Crystal  Space group  System  Method  Computed direct gap Eg,dir [eV]  expt.
ZnHfO3  No. 38  -  GW (G₀W₀@HSE06)  5.126  -
CaCd2P2  No. 164  (0001)-plane biaxial strain: +1%  PBE0@PBE  2.225  unstrained CaCd2P2 (P-3m1): band gap = 1.58 eV (powder, photoluminescence)
BaAl2HfO6  No. 148  -  HSE06  5.671  -
RbMgAs  P4/nmm  -  DD-r²SCANH  2.272  -
Ba2CdSe2F2  No. 115  -  Hartree-Fock  9.266  -
MgV2O2F8  No. 12  (001)-plane biaxial strain: +1%  CAM-B3LYP  8.864  -
Cs2TaSBr5  No. 107  -  HSE06  3.030  -
Ge6H16O4P2  No. 2  -  DD-r²SCANH  5.337  -